With r2SCAN, we obtain for IrPd3As8 (space group R-3) a formation energy per atom of -0.39 eV atom⁻¹.
With r²SCAN+D3(BJ)-ATM, we obtain for a tellurium-on-selenium substitution in Zr₂Se (space group P6₃/mmc, hexagonal) (1/8 substitution) a substitution energy E_sub of 1.45 eV.
With HSE06, we obtain for La2AgZn (space group Pm) a near-Fermi-level density of states (DOS, window half-width ≈ 0.4 eV) of 0.886 states/eV per atom.
Calculations on Sc₄CoSb (space group C2/c, monoclinic) with SCAN+rVV10 (remark: doubtful: it includes the strain energy of another functional's geometry) yield a formation energy per atom of -0.52 eV atom⁻¹.
Calculations on As₂Sb₂Te₃ (space group C2/m, monoclinic) with r²SCAN+rVV10 yield a cell volume per atom of 28.7 Å3/atom.
With HSE06, we obtain for Y2MnNi4P3 (space group P-4m2) (remark: doubtful: the cell isn't fully relaxed) a near-Fermi-level density of states (DOS, window half-width ≈ 0.4 eV) of 0.354 states/eV per atom, a spin polarization P close to the Fermi level of -1.67 % and a maximum site-projected spin moment of 4.112 Bohr magnetons.
Calculations on a (112̄0) slab of ordered AlAs₀.₆Sb₀.₄ (space group R3m, rhombohedral) (8.3 Å thick film) with r2SCAN yield an electron affinity χ of 4.12 eV.
Calculations on a (100) slab of CsPb₂F₅ (space group I4/mmm, tetragonal) (11.8 Å thick film) with r²SCAN+rVV10 (remark: doubtful: the cell's symmetry or starting geometry may have kept it from a lower structure) yield an ionization energy of 5.20 eV.
Experiment gives ZnIn2S4 (P63mc) a band gap of 2.98 eV (nanostructure, 4 layers, micro-absorption edge). Calculations on a freestanding sheet of zinc indium sulfide (space group R3m, rhombohedral) (1L) with HSE12 yield a calculated minimum vertical band gap of 0.346 eV.
Calculations on ordered Mo₀.₇₅W₀.₂₅SiGe (space group Immm, orthorhombic) with r2SCAN yield a near-Fermi-level density of states (DOS, window half-width ≈ 0.4 eV) of 0.143 states/eV per atom and an E_mix (ref. MoSiGe and WSiGe, both Cmmm) of 0.190 meV/atom.
Calculations on a (110) slab of Pd₅CuIn₄ (space group P4/mmm, tetragonal) (6.8 Å thick film) with PBEsol (remark: doubtful) yield a near-Fermi-level density of states (DOS, window half-width ≈ 0.2 eV) of 0.437 states/eV per atom.
With PBEsol, we obtain for TiIn₃Al₄N₈ (space group P3m1, trigonal) a mass density of 5.057 g/cc, an average nearest-neighbor distance ⟨d_NN⟩ of 1.944 Å, a unit-cell edge length a of 6.533 Å, a cell parameter along the c axis of 5.440 Å, an avg. distance from Ti to its 4 NNs of 1.926 Å and an avg. distance from In to its 4 NNs of 2.152 Å.
Calculations on a manganese-on-platinum substitution (site 1 of 2) in Pt₂Al (space group Pnma, orthorhombic) (1/16 substitution) with r2SCAN yield a substitution energy E_sub of -0.15 eV.
With LDA, we obtain for a neutral I vacancy (site 2 of 2) in CuGaCl2I2 (space group P1) (36-atom cell) a net magnetic moment of the simulation cell (spin only) of 1 Bohr magnetons and a maximum site-projected spin moment of 0.509 Bohr magnetons.
Calculations on a sulfur-on-selenium substitution (site 2 of 3) in Pd₃NiSe₈ (space group C2/m, monoclinic) (1/24 substitution) with LDA (remark: doubtful: it includes the strain energy of another functional's geometry) yield a substitution energy E_sub of -0.20 eV.
Calculations on CaRhAl₁₁ (space group P1̄, triclinic) with r2SCAN yield a unit-cell edge length a of 5.156 Å, a cell parameter along the b axis of 6.858 Å and a cell parameter along the c axis of 7.152 Å.